Calculated properties

r²SCAN+U predicts that Ni2WO6 (P2/c) (remark: the magnetic order is undecided) has a max. atomic moment of 1.66 Bohr magnetons, a saturation magnetization of 0.10 T and an energy change from FM to the most stable non-FM ordering of -54 meV per magnetic atom.
r2SCAN meta-GGA predicts that Ti3Cr3GaGe2 (P-62m) has a max. atomic moment of 2.32 Bohr magnetons, a saturation magnetization of 0.41 T, a magnitude of the spin polarisation P at the Fermi energy of 2 % and an energy change from FM to the most stable non-FM ordering of 104.7 meV per magnetic atom.
r²SCAN+rVV10 predicts that BiCuVO6 (P-31m) (remark: the magnetic order is undecided) has a max. atomic moment of 0.59 Bohr magnetons, a saturation magnetization of 0.11 T, a magnitude of the spin polarisation P at the Fermi energy of 75 % and an energy change from FM to the most stable non-FM ordering of 3 meV per magnetic atom.
r²SCAN+U predicts that CaNi4O6 (Cmcm) has a max. atomic moment of 1.46 Bohr magnetons, a saturation magnetization of 0.65 T, a magnitude of the spin polarisation P at the Fermi energy of 100 % and an energy change from FM to the most stable non-FM ordering of 7 meV per magnetic atom.
r2SCAN meta-GGA gives Ti4Nb2Mn6Sn (R-3m) a max. atomic moment of 2.92 Bohr magnetons, a saturation magnetization of 0.13 T and a magnitude of the spin polarisation P at the Fermi energy of 6 %.
r²SCAN+U predicts that CuZnV2O6 (C2) has a max. atomic moment of 0.80 Bohr magnetons, a saturation magnetization of 0.11 T and an energy change from FM to the most stable non-FM ordering of -33.3 meV per magnetic atom.
r2SCAN meta-GGA predicts that SrYO2 (P2_1/m) has a max. atomic moment of 0.09 Bohr magnetons, a saturation magnetization of 0.00 T, a magnitude of the spin polarisation P at the Fermi energy of 11 % and an energy change from FM to the most stable non-FM ordering of 79 meV per magnetic atom.
r²SCAN+U gives CoF3 (C2/c) a max. atomic moment of 3.10 Bohr magnetons, a saturation magnetization of 0.00 T and an energy change from FM to the most stable non-FM ordering of -129.1 meV per magnetic atom. Measurements on CoF3 (R-3c) find an ordered moment of 4.4 μB (for Co, 4.2 K).
r2SCAN meta-GGA predicts that Cu3InO6 (R-3m) (remark: the magnetic order is undecided) has a max. atomic moment of 0.81 Bohr magnetons, a saturation magnetization of 0.16 T, a magnitude of the spin polarisation P at the Fermi energy of 52 % and an energy change from FM to the most stable non-FM ordering of 0.0 meV per magnetic atom.
r²SCAN+rVV10 gives Fe3TaSe5 (P21/m) a max. atomic moment of 3.07 Bohr magnetons, a saturation magnetization of 0.00 T, a magnitude of the spin polarisation P at the Fermi energy of 0.00 % and an energy change from FM to the most stable non-FM ordering of -215 meV per magnetic atom.
r2SCAN meta-GGA predicts that VCrC (P4/nmm) has a max. atomic moment of 1.68 Bohr magnetons, a saturation magnetization of 0.00 T, a magnitude of the spin polarisation P at the Fermi energy of 0.00 % and an energy change from FM to the most stable non-FM ordering of -125 meV per magnetic atom.
r²SCAN+U predicts that CoNbF6 (Pc) has a max. atomic moment of 2.62 Bohr magnetons, a saturation magnetization of 0.00 T and an energy change from FM to the most stable non-FM ordering of -3 meV per magnetic atom.
r²SCAN+rVV10 gives MnVSe3F (C2/m) a max. atomic moment of 3.49 Bohr magnetons, a saturation magnetization of 0.51 T, a magnitude of the spin polarisation P at the Fermi energy of 100 % and an energy change from FM to the most stable non-FM ordering of 9 meV per magnetic atom.
r²SCAN+rVV10 predicts that Nb2MoO7 (C2/c) (remark: the magnetic order is undecided) has a max. atomic moment of 1.10 Bohr magnetons, a saturation magnetization of 0.20 T, a magnitude of the spin polarisation P at the Fermi energy of 100 % and an energy change from FM to the most stable non-FM ordering of 1 meV per magnetic atom.
HSE06 hybrid DFT predicts that Cr3O5 (C2/c) has a max. atomic moment of 2.33 Bohr magnetons, a saturation magnetization of 0.00 T and an energy change from FM to the most stable non-FM ordering of -9 meV per magnetic atom.
r2SCAN meta-GGA gives Nb8Tc2O25 (I-4) (remark: the magnetic order is undecided) a max. atomic moment of 0.26 Bohr magnetons, a saturation magnetization of 0.01 T and a magnitude of the spin polarisation P at the Fermi energy of 70 %.
r²SCAN+U gives Li3CoMnGaMo2O8 (P2) a max. atomic moment of 4.15 Bohr magnetons, a saturation magnetization of 0.15 T and an energy change from FM to the most stable non-FM ordering of -124.2 meV per magnetic atom.
r2SCAN meta-GGA gives CaCuP4O12 (C2/c) a max. atomic moment of 0.75 Bohr magnetons, a saturation magnetization of 0.00 T and an energy change from FM to the most stable non-FM ordering of -4 meV per magnetic atom.
r²SCAN+U predicts that MnGeBO5 (Pnnm) has a max. atomic moment of 3.20 Bohr magnetons, a saturation magnetization of 0.00 T and an energy change from FM to the most stable non-FM ordering of -31 meV per magnetic atom.
r2SCAN meta-GGA gives BaLa5Ir3 (C2/m) (remark: the magnetic order is undecided) a max. atomic moment of 0.17 Bohr magnetons, a saturation magnetization of 0.01 T and a magnitude of the spin polarisation P at the Fermi energy of 0.00 %.
r²SCAN+U gives Cu3NiO5 (C2/m) (remark: the magnetic order is undecided) a max. atomic moment of 1.51 Bohr magnetons, a saturation magnetization of 0.00 T and a magnitude of the spin polarisation P at the Fermi energy of 100 %.
r²SCAN+U gives iseite (Mn2Mo3O8) a max. atomic moment of 4.17 Bohr magnetons, a saturation magnetization of 0.00 T and an energy change from FM to the most stable non-FM ordering of -12 meV per magnetic atom. In the lab, it shows an ordered moment of 4.2 μB (for Mn, 2 K, neutron powder diffraction).
r2SCAN meta-GGA predicts that Ga2TiO2 (P2/m) (remark: the magnetic order is undecided) has a max. atomic moment of 0.32 Bohr magnetons, a saturation magnetization of 0.01 T, a magnitude of the spin polarisation P at the Fermi energy of 15 % and an energy change from FM to the most stable non-FM ordering of -3 meV per magnetic atom.
r2SCAN meta-GGA gives Y3MgSn2 (P312) a max. atomic moment of 0.37 Bohr magnetons, a saturation magnetization of 0.08 T, a magnitude of the spin polarisation P at the Fermi energy of 25 % and an energy change from FM to the most stable non-FM ordering of 25 meV per magnetic atom.